First-principles data

compound; symmetry; case; method; average volume per atom [Å3/atom]; experimental value
K6B2AsP3; No. 1; -; r²SCAN; 29.5; -
CuAuAgIn; No. 131; -; GGA-PBEsol; 16.5; -
HfAl5; No. 65; -1% [001] uniaxial strain; GGA-PBEsol; 16.6; -
RhPdCuAl; No. 216; under biaxial strain of +2% in the (111) plane; GGA-PBEsol; 13.4; -
Tl3VSe3S; No. 160; -; r²SCAN; 29.3; -
WTeCl4; No. 2; -; r²SCAN+D3(BJ); 27.7; -
InBrCl2; P1; -; HSE06+D3; 29.4; -
ZnInGa3; No. 8; -; OFR2; 18.9; -
hexagonal LiO; P63/mmc; -; r²SCAN; 8.0; volume 8.47 Å³/atom (diffraction)
ordered Cd0.8Hg0.2S0.4Se0.6; No. 160; -; PET-OMAD-S (machine-learned potential); 26.9; -
ordered PbSe0.5S1.5; No. 6; -; SG4; 26.9; -
GaRhF6; No. 148; -; rev-vdW-DF2; 11.6; -
Ba2SrSeO6; No. 225; -; GGA-PBEsol; 14.5; -
Sn5Ge4Si3; No. 156; -; GGA-PBEsol; 26.6; -
Ga2AlPSb2; No. 156; under biaxial strain of +1% in the (10-10) plane; GGA-PBEsol; 26.2; -
ordered KIn0.5Ga0.5H2; No. 38; -; LDA; 17.9; -